crystal	space group	system	lab value	functional	remark	result
RuCoNi2Si8	P2/m, #10	-	-	PET-OMat-S (machine-learned potential)	-	average volume per atom 13.7 Å³ per atom
BaH2	Fm-3m, #225	-	BaH2 (Pnma): formation enthalpy -40.9 kcal/mol (298 K)	r2SCAN meta-GGA	-	formation energy -0.60 eV/atom
NbW3SSe7	P3m1	-	-	DFT (PBE)	-	calculated band gap 0.00 eV
PbSi6C5Ge2	R3m	-	-	GFN1-xTB (tight binding)	-	N(E) within ~0.4 eV of E_F 0.146 states/eV per atom
MnPt	P4/mmm	-	volume 13.79 Å³/atom (diffraction)	DFT (PBEsol)	doubtful: the run may have ended in a false, metastable or unconverged electronic or spin state	average volume per atom 13.9 Å³ per atom
Sn2FeNbO6	P4/mmm, #123	external pressure of 6 GPa	-	WC	-	magnetic moment per atom 0.28 μ_B/atom
HfGeSi2O8	Cmm2, #35	-	-	DFT (PBEsol)	without LO-TO splitting	maximum zone-center phonon frequency (no LO-TO splitting) 887 cm^-1
Fe3CoB4	Pm, #6	-2.4% [010] uniaxial strain	-	SevenNet-l3i5 (machine-learned potential)	-	average volume per atom 7.9 Å³ per atom
Ti4C3	R3m, #160	-	-	r2SCAN meta-GGA	-	N(E) within ~0.2 eV of E_F 0.412 states/eV per atom
TiV2NbO8	Pmmm	-	-	DFT (PBE)	-	formation energy -2.58 eV/atom
Bi2Sb4Te9	P-3m1, #164	-	-	PBE+D3(BJ)	-	average volume per atom 32.0 Å³ per atom
Sr2MnCrO6	P4/mmm, #123	-	-	PET-OMat-S (machine-learned potential)	-	isotropic shear modulus μ (Hill approximation) 83.18 GPa; VRH-averaged elastic modulus E 208.6 GPa; C11 223.4 GPa; C12 98.02 GPa; C13 104.1 GPa; C33 211.0 GPa
Ge3SnC4	P3m1, #156	-	-	GFN1-xTB (tight binding)	-	N(E) within ~0.2 eV of E_F 0.468 states/eV per atom
GaAl3N4	P3m1, #156	-	-	PET-MAD-S 1.6+D3(BJ) (machine-learned potential)	-	formation energy -1.45 eV/atom
Cd2TiSnO6	R3	+1% biaxial strain in the (0001) plane	-	PET-OMAD-S (machine-learned potential)	-	strain energy 2.244 meV per atom; mean in-plane stress (negative in compression) 2.914 GPa
Rh2O3	R-3c, #167	(0001) biaxial strain, ε = +3%	unstrained Rh2O3 (corundum type, R-3c): a = 5.11, c = 13.82 Å; unstrained Rh2O3 (rhombohedral, R-3c): density 8.2 g/cm³	DFT (PBE)	-	unit-cell parameter a 5.331 Å; c-axis lattice parameter 13.53 Å; mass per unit volume 7.597 g cm⁻³; average nearest-neighbor distance ⟨d_NN⟩ 2.077 Å; min. O–1NN distance 2.077 Å; maximum distance from O to its first-shell neighbors 2.096 Å
Al4N3P	Pm, #6	-	-	DFT-LDA	-	calculated lowest direct bandgap 0.465 eV
BAs	-	sheet	-	PBE+D3(BJ)	-	ionisation energy 4.90 eV
InGaAsSb	Pmm2, #25	-	-	DFT (PBEsol)	-	Debye temperature Θ_D from the average sound velocity 242.0 K
HgZn3SeSTe2	Cm	-	-	PET-OMat-S (machine-learned potential)	without LO-TO splitting	maximum zone-center phonon frequency (no LO-TO splitting) 251 cm^-1
NaLaTi2O6	P4/mmm, #123	-	-	DFT (PBEsol)	-	formation energy -3.17 eV/atom
La2GaAlO6	C2/m, #12	-	-	SevenNet-0 (machine-learned potential)	-	isotropic shear modulus μ (Hill approximation) 50.88 GPa; VRH-averaged elastic modulus E 138.4 GPa; ν_H 0.360; v_L (polycrystal) 5.891 km s⁻¹; polycrystalline shear wave velocity 2.755 km s⁻¹; Debye temperature Θ_D from the average sound velocity 407.3 K
Al3Se2S	Cm, #8	-	-	PET-OMat-S+D3(BJ) (machine-learned potential)	-	isotropic shear modulus μ (Hill approximation) 17.47 GPa; VRH-averaged elastic modulus E 43.77 GPa; ν_H 0.253
Na2TaNbO6	R3	-	-	SevenNet-l3i5+D3(BJ) (machine-learned potential)	-	formation energy -2.58 eV/atom